HSE12 run on lead diiodide (PbI2) in P3m1, no. 156, 2D sheet, 3 layers finished: theoretical band gap = 3.3 eV [experiment: PbI2 (R-3m): band gap 2.8 eV (film, 2 layers, scanning tunnelling spectroscopy)]